Computed values

With r2SCAN meta-GGA, we obtain for a 2D sheet of BiSb₅Se₃Te₆ (#8) (2 layers) (remark: doubtful) an electron affinity of 4.4 eV.
With vdW-DF-cx, we obtain for In_Ge (site 2 of 2) in ordered Ge₀.₂Si₀.₈ (#8) (1 in 6) (remark: doubtful: it includes the strain energy of another functional's geometry) a substitution energy of 1.2 eV.
When TaP (I41md) is measured, a = 3.32, c = 11.34 Å (body-centred tetragonal, non-centrosymmetric, single crystal, 300 K, x-ray diffraction) and the density is 11.15 g/cm³ (tetragonal). Calculations on TaP (I41md) with DFT (PBEsol) yield a cell parameter a of 3.313 Å, a unit-cell edge length c of 11.30 Å, a mass density of 11.35 g/cm3, a mean NN distance of 2.514 Å and an average distance d_avg from Ta to the 6 nearest atoms of 2.519 Å.
Measurements on MgO (periclase, Fm-3m) find a formation enthalpy of -143.84 kcal/mol. Calculations on wurtzite MgO with DFT-LDA (remark: doubtful: it includes the strain energy of another functional's geometry) yield a formation energy per atom of -2.9 eV atom⁻¹.